Computed values

PET-OMAD-S (machine-learned potential) run on 3C-SiC (F-43m), +3% biaxial strain in the (111) plane finished: V/N = 11 Å3/atom [measured: unstrained SiC (F-43m): volume 10.35 Å³/atom (diffraction)]
DFT-PBEsol run on AsSbZn3 (Cmme), under an applied pressure of 1.5 GPa finished: V/N = 21 Å3/atom
DFT-PBE run on CaO8PbPt3 (R3m) finished: V/N = 14 Å3/atom
DFT-PBEsol run on NbRuCo2 (Pmm2), +0.5% uniaxial strain along [100] finished: V/N = 12 Å3/atom
rev-vdW-DF2 run on 3R-MoSe2 (R3m) finished: V/N = 20 Å3/atom
PBE+D3(BJ) run on Ga8S2Se3Te3 (P3m1) finished: V/N = 26 Å3/atom
rev-vdW-DF2 run on Sc4SeTe5 (Cm), under an applied pressure of 4 GPa finished: V/N = 25 Å3/atom
vdW-DF run on OSZr (P3m1) finished: V/N = 19 Å3/atom [measured: OSZr (P213): volume 15.40 Å³/atom (diffraction)]
r2SCAN+D4 run on InGa2P3 (P63mc) finished: V/N = 22 Å3/atom
DFT (LDA) run on CCrNb (P2/m) finished: V/N = 11 Å3/atom
DFT-r2SCAN run on Pt2Ni2SiGe3 (Pm) finished: V/N = 15 Å3/atom
DFT-PBEsol run on PtNi3Ge4 (R3) finished: V/N = 14 Å3/atom
SevenNet-0 (machine-learned potential) run on Al6N5P (Cm) finished: V/N = 12 Å3/atom
PET-MAD-S 1.6+D3(BJ) (machine-learned potential) run on LiO3Ta (P4/mbm) finished: V/N = 11 Å3/atom [measured: LiO3Ta (R3c): volume 10.57 Å³/atom (293 K, diffraction)]
DFT (LDA) run on BN (Fmm2), under an applied pressure of 1 GPa finished: V/N = 8 Å3/atom [measured: BN (F-43m) at ambient pressure: volume 5.91 Å³/atom (diffraction)]
DFT-r2SCAN run on CHf2N (R-3m) finished: V/N = 12 Å3/atom
DFT-PBEsol run on CuAu-ordered AsGa2Sb, uniaxial strain ∥ [001]: -0.5% finished: V/N = 26 Å3/atom
DFT-PBE run on GeSi3TaTi (C2) finished: V/N = 15 Å3/atom
DFT (LDA) run on S2SeTe2Zn5 (Imm2) finished: V/N = 23 Å3/atom
MACE-MPA-0 (machine-learned potential) run on Ni3O6S (R3), biaxial ε_∥ = +1.5%, (0001) plane (remark: not the ground state) finished: V/N = 10 Å3/atom
CHGNet 0.3.0 (machine-learned potential) run on O13V6 (C2/m), biaxial ε_∥ = -1%, (001) plane finished: V/N = 12 Å3/atom [measured: unstrained O13V6 (C2/m): volume 11.49 Å³/atom (diffraction)]
MACE-MPA-0 (machine-learned potential) run on InLa2O6Sc (R3) finished: V/N = 14 Å3/atom
PBE+D3(BJ) run on VHfTaSe6 (P3m1), +1.5% biaxial strain in the (0001) plane finished: V/N = 22 Å3/atom
revTPSS run on γ-TiAl (P4/mmm) finished: V/N = 16 Å3/atom